{"formula": "C26H10N4Se4", "sg": "P-1", "xc": "HSE06+D3(BJ)", "remark": "doubtful: it includes the strain energy of another functional's geometry", "formation energy from the elements [eV atom⁻¹]": 0.25}
{"formula": "SnGePb6", "sg": "Pmm2", "case": "at 1 GPa", "xc": "DFT (PBEsol)", "theoretical energy band gap [eV]": 0.00}
{"formula": "GdMnRuPb2", "sg": "I-4m2", "xc": "DFT (r2SCAN)", "electronic density of states near the Fermi level (within about 0.2 eV) [states/eV per atom]": 0.400, "spin polarization near E_F [%]": 5.77, "maximum spin magnetic moment on a single atom [μB]": 6.949}
{"formula": "C7H5NS5", "sg": "P-1", "case": "uniaxial strain ∥ [100]: -1.5%", "xc": "HISS", "theoretical smallest direct gap [eV]": 2.187}
{"formula": "Ti4N3SO", "sg": "Cm", "case": "(001) biaxial strain, ε = +1.6%", "xc": "DFT (r2SCAN)", "maximum first-shell N–neighbour separation r_max [angstrom]": 2.248, "strain along the (001) plane normal [%]": -0.902}
{"formula": "CuMo7", "sg": "P4/mmm", "xc": "DFT (r2SCAN)", "volume [Å3/atom]": 15.3}
{"formula": "Pd3Cu2In2", "sg": "R-3m", "case": "-0.5% biaxial strain in the (0001) plane", "xc": "r2SCAN+SOC", "electronic density of states near the Fermi level (within about 0.2 eV) [states/eV per atom]": 0.338}
{"formula": "ordered Ba0.75Ca0.25O", "sg": "Cmmm", "xc": "DFT (r2SCAN)", "volume [Å3/atom]": 19.4}
{"formula": "NbSi7C8", "sg": "P3m1", "xc": "DFT (LDA)", "electronic density of states near the Fermi level (within about 0.4 eV) [states/eV per atom]": 0.130}
{"formula": "Pd5Ni4", "sg": "Immm", "case": "uniaxial strain ∥ [100]: -2%", "xc": "DFT (r2SCAN)", "volume [Å3/atom]": 13.2}
{"formula": "PtZrVTe6", "sg": "Cm", "xc": "r2SCAN+rVV10", "remark": "doubtful", "D_calc [g cm⁻³]": 7.193, "unit-cell edge length a [angstrom]": 14.52, "unit-cell parameter b [angstrom]": 3.920, "unit-cell parameter c [angstrom]": 9.570, "β (conventional cell) [degrees]": 110.8}
{"formula": "Ba2SrRhSe6", "sg": "Fm-3m", "xc": "LAK", "remark": "doubtful: it includes the strain energy of another functional's geometry", "formation energy from the elements [eV atom⁻¹]": -1.13}
{"formula": "spinel zinc gallate", "sg": "Fd-3m", "case": "(001) biaxial strain, ε = +0.5%", "xc": "hybrid DFT (HSE06)", "theoretical smallest direct gap [eV]": 4.510, "strain-induced change in total energy [meV atom⁻¹]": 0.306, "average in-plane stress (tensile positive) [GPa]": 1.143}
{"formula": "Hf5IrGa2", "sg": "I4/mmm", "xc": "r2SCAN+SOC", "electronic density of states near the Fermi level (within about 0.2 eV) [states/eV per atom]": 0.672}
{"formula": "mercury(II) cyanamide (HgCN2)", "sg": "P21/c", "case": "(001) biaxial strain, ε = -1.5%", "expt.": "HgCN2 (P21/c): a = 5.552 Å (diffraction by Liu et al., on the paper's own axes)", "xc": "r2SCAN+rVV10", "unit-cell edge length a [angstrom]": 5.391, "unit-cell parameter b [angstrom]": 6.927, "unit-cell parameter c [angstrom]": 6.738, "D_calc [g cm⁻³]": 6.697, "average nearest-neighbor distance ⟨d_NN⟩ [angstrom]": 1.443, "minimum distance from Hg to its nearest neighbors [angstrom]": 2.109}
{"formula": "GaAsO3", "sg": "R3m", "xc": "r2SCAN+D3(BJ)", "theoretical energy band gap [eV]": 3.55}
{"formula": "BaPbGa4O8", "sg": "Pm", "case": "on the lattice of BaPbAl4O8", "xc": "hybrid DFT (HSE06)", "theoretical energy band gap [eV]": 4.55}
{"formula": "Cs2HfClBr5", "sg": "I4mm", "xc": "PET-MAD-S 1.6 (machine-learned potential)", "lowest zone-center optical phonon frequency (negative if imaginary) [cm^-1]": 24.68}
{"formula": "TiPtGe2", "sg": "Pmc21", "case": "+3% [010] uniaxial strain, lateral dimensions fixed", "xc": "PET-OMat-S (machine-learned potential)", "remark": "doubtful: it relaxed to a cell whose proportions differ from the given one's by over 8%", "strain-induced change in total energy [meV atom⁻¹]": 7.763, "uniaxial normal stress (compression negative) [GPa]": 4.696}
{"formula": "Ga2In2Te5Se", "sg": "P1", "xc": "AM05", "remark": "doubtful: it includes the strain energy of another functional's geometry", "formation energy from the elements [eV atom⁻¹]": -0.33}
{"formula": "Ni3Pb4", "sg": "R-3m", "xc": "optB88-vdW", "theoretical energy band gap [eV]": 0.00}
{"formula": "KScSiSe2S2", "sg": "P21", "case": "cell parameters taken from KYSiSe2S2", "xc": "DFT (r2SCAN)", "remark": "doubtful", "electron band mass [m_0]": 2.03}
{"formula": "Fe3Sn2", "sg": "R-3m", "case": "-3% biaxial strain in the (0001) plane", "xc": "PBEsol+DMFT", "maximum long-time d-shell magnetic moment in the paramagnetic phase [μB]": 1.404, "largest equal-time local magnetic moment of any d shell [μB]": 2.116, "m*/m_band": 3.498}
{"formula": "TaMo2W3Al2", "sg": "C2", "case": "(001) biaxial strain, ε = -1%", "xc": "DFT (PBEsol)", "volume [Å3/atom]": 15.2}